* C₈H₉N₃O₂Se₂ (space group P1̄): HSE06+D3(BJ) formation energy 0.0 eV per atom
* Ir₅Ag₂ (space group I4/mmm): optB88-vdW density of states within about 0.2 eV of the Fermi level 0.822 states/eV per atom
* CoCdF₅ (space group Immm), antiferromagnetic order between adjacent (110) planes: PBEsol volume 14 Å³ per atom
* NaCaLuF6 (space group P3): HSE06 computed band gap 9.6 eV
* SnAg₅Sb (space group P4/mmm), lattice fixed to that of Pt₅SnSb: r2SCAN density of states within about 0.2 eV of the Fermi level 0.256 states/eV per atom
* MgCdHg2Se4 (space group I-42m), +3% biaxial strain in the (110) plane: HSE06 lattice constant a 6.141 Å, lattice constant c 12.54 Å, density 6.005 g/cm³, mean distance to the nearest neighbour 2.641 Å, shortest distance from Hg to its first shell of neighbours 2.697 Å, longest distance from Hg to its first shell of neighbours 2.713 Å
* Mn3Fe2IrSi6 (space group C2/m): r2SCAN (remark: doubtful) Poisson's ratio (Hill average) 0.318, longitudinal speed of sound in a polycrystal 7.149 km/s
* NiFe₂W (space group P4/mmm), (001) biaxial strain, ε = +0.8%: PET-OMat-S (machine-learned potential) volume 12 Å³ per atom
* PbPt₂Si₂ (space group P6₃/mmc): BEEF-vdW computed band gap 0.0 eV
* Mn3FeHg2Al2 (space group Fmmm): r2SCAN magnetic moment 1.7 μB per atom
* silver tetrachlorogallate (space group P1̄): HSEsol computed band gap 4.5 eV
* In₂ZnTi₃ (space group P4/mmm): PBEsol density of states within about 0.2 eV of the Fermi level 0.955 states/eV per atom, shear modulus (Hill average) 57.31 GPa, Young's modulus (Hill average) 147.1 GPa, elastic constant C11 172.2 GPa, elastic constant C12 75.76 GPa, elastic constant C13 92.69 GPa
* MnRh2Pt6 (space group C2/m): r2SCAN (remark: not the ground state) computed band gap 0.0 eV
* BWO (space group Aea2), (100) biaxial strain, ε = -1%: MACE-MPA-0 (machine-learned potential) energy relative to the unstrained cell 1.191 meV/atom, mean in-plane stress, positive in tension -1.353 GPa
* rock-salt lead(II) telluride: PBEsol computed band gap 0.7 eV; vs observed: band gap = 0.32 eV (direct)
* AlCoSc₂ (space group P4/mmm): PBEsol (remark: without LO-TO splitting) highest zone-center phonon 286 cm⁻¹
* C₇H₇NO₃Se (space group P1̄): HSE06+D3 computed band gap 3.0 eV
* magnesium aluminum oxide spinel, (110) biaxial strain, ε = -1%: TASK electron effective mass 0.43 electron masses
* PbAl₂MnO₆ (space group R3): PBEsol (remark: not the ground state) formation energy -2.2 eV per atom
* Fe7Co2 (space group P-3m1), +1.5% biaxial strain in the (0001) plane, other dimensions held: optPBE-vdW density of states within about 0.2 eV of the Fermi level 0.512 states/eV per atom, spin polarisation near the Fermi level -17.48 %, largest spin moment on one atom 2.632 μB, energy relative to the unstrained cell 6.494 meV/atom, mean in-plane stress, positive in tension 6.216 GPa
* Fe₃MnHf₄ (space group P4/mmm), under 8 GPa pressure: LDA density of states within about 0.2 eV of the Fermi level 0.617 states/eV per atom, largest spin moment on one atom 0.000 μB
* Zr4InSiC2 (space group P-6m2): SevenNet-l3i5 (machine-learned potential) elastic constant C44 62.76 GPa, Poisson's ratio (Hill average) 0.300, longitudinal speed of sound in a polycrystal 5.851 km/s, transverse speed of sound in a polycrystal 3.128 km/s, elastic Debye temperature 400.5 K
* AlPt₄Mg₃ (space group I4/mmm): PET-MAD-S 1.6 (machine-learned potential) formation energy -1.0 eV per atom
* lanthanum tantalate (space group I4₁/a), under 5 GPa pressure: PBEsol volume 13 Å³ per atom; vs observed: LaTaO4 (Cmc21) at ambient pressure: volume = 13.63 Å³/atom (diffraction)
* AlPt₂Cd (space group P4/mmm), lattice fixed to that of MgPt₂Al: r2SCAN computed band gap 0.0 eV
* Li₂Na₂TlRb₃Te₄ (space group Fmm2): HSE06 density 4.155 g/cm³, mean distance to the nearest neighbour 3.214 Å, lattice constant a 10.08 Å, lattice constant b 10.07 Å, lattice constant c 16.22 Å, mean distance from the Tl site to its 9 nearest neighbours 3.670 Å
* carbon disulphide (space group Cmce), under biaxial strain of +4.5% in the (010) plane, other dimensions fixed: HSE06+D3 computed band gap 4.5 eV
* Au₂Ni₇ (space group P3̄1m): MACE-MPA-0 (machine-learned potential) shear modulus (Hill average) 64.67 GPa, Young's modulus (Hill average) 172.5 GPa, elastic constant C11 279.2 GPa, elastic constant C12 138.4 GPa, elastic constant C13 106.0 GPa, elastic constant C33 296.3 GPa
* In₄GeS₃ (space group I4/mmm), under 0.5 GPa pressure: HSE06 computed band gap 0.0 eV
* BiTlNaCs (space group R3m): MACE-MPA-0 (machine-learned potential) volume 43 Å³ per atom
* Bi2S3 (space group Pccn): PBEsol computed smallest direct gap 1.250 eV; vs observed: Bi2S3 (Pnma): smallest direct gap = 1.7 eV (electrodeposited film)
* Hf6GaAl (space group P-6m2): MACE-MPA-0 (machine-learned potential) volume 20 Å³ per atom